Simulation summary

compound  space group  case  method  remark  result  experiment
Mo₂WMn₆Si₃  C2/m  -  HISS  -  calculated E_gap 0.00 eV  -
In₂B₂N₃P  R3m  -  r2SCAN+rVV10  doubtful: the average over energy may be far from the value at the Fermi level itself, and can even change the other way  D(E) averaged from about 0.2 eV below to about 0.2 eV above E_F 0.214 states/eV per atom  -
PbZn3Te4  R3m  -  HSE06  -  formation energy per atom -0.49 eV per atom  -
Mo2PtS6  P-3m1  -  rev-vdW-DF2  -  cell volume per atom 18.1 Å³ per atom  -
Zn₂SeTe  P3m1  -  PET-OMAD-S (machine-learned potential)  without LO-TO splitting  highest Γ-point phonon frequency 228 cm-1  -
sudovikovite (platinum(IV) selenide)  -  biaxially strained by +2.25% in the (0001) plane, cell otherwise fixed  rev-vdW-DF2  -  D(E) averaged from about 0.2 eV below to about 0.2 eV above E_F 0.290 states/eV per atom; average electron speed at the Fermi level 4.216 10⁵ m/s; E_strain 14.36 meV per atom; mean biaxial stress (tension positive) 4.780 GPa  -
Sc₂MnTeO₈  Cmmm  ferromagnetic configuration  TPSSh  -  total magnetic moment per atom 0.25 μ_B/atom  -
Hf₂Ge  I4/mcm  (110) plane strained biaxially by -1.6%  WC  -  calculated E_gap 0.00 eV  unstrained Hf2Ge (I4/mcm): band gap = 0 eV (metallic, no gap)
SrBiFeTiO₆  R3  -  r²SCAN  not the ground state  polycrystalline shear modulus in the Voigt-Reuss-Hill approximation 58.31 GPa; aggregate Young's modulus Y (VRH) 150.7 GPa; single-crystal elastic constant C11 252.8 GPa; single-crystal elastic constant C12 109.6 GPa; single-crystal elastic constant C13 52.14 GPa; single-crystal elastic constant C33 183.0 GPa  -
CrPt  Pmma  on the lattice of VPt  TM  -  D(E) averaged from about 0.2 eV below to about 0.2 eV above E_F 0.893 states/eV per atom; average electron speed at the Fermi level 2.845 10⁵ m/s  -
Hf₃Fe  Pm-3n  -  r²SCAN  not the ground state  cell volume per atom 19.5 Å³ per atom  -
BaMn₂PSb  I4mm  alternating spin-up and spin-down (001) planes  GGA-PBEsol  -  D(E) averaged from about 0.4 eV below to about 0.4 eV above E_F 0.726 states/eV per atom; maximum local spin moment 1.778 μB; energy difference ΔE with respect to the ferromagnetically initialised state 1.90 meV per Mn atom  -